Computed values

MACE-MPA-0 (machine-learned potential) run on Na4MoWO8 (F-43m), +1.2% uniaxial strain along [110] finished: cell volume per atom = 14.2 Å3/atom
DFT-PBEsol run on SnC (P63mc), at 16 GPa finished: cell volume per atom = 14.5 Å3/atom
DFT-PBE run on trigonal TaWMoAs3 (P3m1) finished: cell volume per atom = 16.8 Å3/atom
PET-MAD-S 1.6 (machine-learned potential) run on orthorhombic CaCo2O4 (Pmmn) finished: cell volume per atom = 10.6 Å3/atom
PET-MAD-S 1.6 (machine-learned potential) run on cubic RbOs2O6 (Fd-3m), +1.5% strain applied along the [001] axis finished: cell volume per atom = 14.4 Å3/atom [lab value: unstrained RbOs2O6 (Fd-3m): volume = 14.34 Å³/atom (2 K, diffraction)]
SCAN run on rock-salt TiC finished: cell volume per atom = 10.1 Å3/atom [lab value: volume = 10.13 Å³/atom (diffraction)]
PET-OMAD-S (machine-learned potential) run on monoclinic Cd2SSe (Cm) finished: cell volume per atom = 26.4 Å3/atom
PET-OMat-S (machine-learned potential) run on orthorhombic Mg3B2O6 (Pnnm), (010) plane strained biaxially by -1.5% finished: cell volume per atom = 9.4 Å3/atom [lab value: unstrained Mg3B2O6 (Pnnm): volume = 9.29 Å³/atom (diffraction)]
DFT (LDA) run on wurtzite MgTe (P63mc) finished: cell volume per atom = 32.9 Å3/atom [lab value: volume = 32.42 Å³/atom (diffraction)]
DFT-PBEsol run on Co5Ni (P2/m), +1.5% biaxial strain in the (001) plane finished: cell volume per atom = 10.6 Å3/atom
DFT-PBE run on orthorhombic BC2N (Pmm2) finished: cell volume per atom = 5.9 Å3/atom
DFT-PBEsol run on L12 Pd3Fe (Pm-3m), (001) plane strained biaxially by +2.4% finished: cell volume per atom = 14.2 Å3/atom
PBE+U run on tetragonal MgZn3Fe8O16 (P-4m2) finished: cell volume per atom = 11.1 Å3/atom
DFT (LDA) run on CuIn5Se8 (P-42m) finished: cell volume per atom = 26.4 Å3/atom
PBE+D3(BJ) run on trigonal WMoSe3Te (P3m1), -1.5% strain applied along the [1-100] axis finished: cell volume per atom = 20.6 Å3/atom
rev-vdW-DF2 run on cubic ZrI4 (P-43m), (001) plane strained biaxially by +2% finished: cell volume per atom = 47.6 Å3/atom
PET-OMat-S (machine-learned potential) run on Sc5AlN6 (C2/m) finished: cell volume per atom = 11.1 Å3/atom
DFT-PBEsol run on rhombohedral NaBiTiSnO6 (R3), -3% strain applied along the [11-20] axis finished: cell volume per atom = 12.1 Å3/atom
SevenNet-l3i5 (machine-learned potential) run on tetragonal K2NiO2 (I4/mmm) finished: cell volume per atom = 20.7 Å3/atom [lab value: volume = 20.06 Å³/atom (diffraction)]
DFT (LDA) run on hexagonal BN (P63/mmc), initialized in the NiAs-type phase finished: cell volume per atom = 5.2 Å3/atom [lab value: BN (F-43m): volume = 5.91 Å³/atom (diffraction)]
PBE+D3(BJ) run on trigonal VPtSSe3 (P3m1), (0001) plane strained biaxially by +0.8% finished: cell volume per atom = 19.4 Å3/atom
AM05 run on wurtzite AlSb (P63mc), -0.5% biaxial strain in the (11-20) plane finished: cell volume per atom = 29.5 Å3/atom [lab value: unstrained AlSb (F-43m): volume = 28.86 Å³/atom (diffraction)]
DFT-PBEsol run on double perovskite Cs2NaLuCl6 finished: cell volume per atom = 29.6 Å3/atom
DFT-PBE run on triclinic TiVP4O14 (P1), (001) plane strained biaxially by +2% finished: cell volume per atom = 13.7 Å3/atom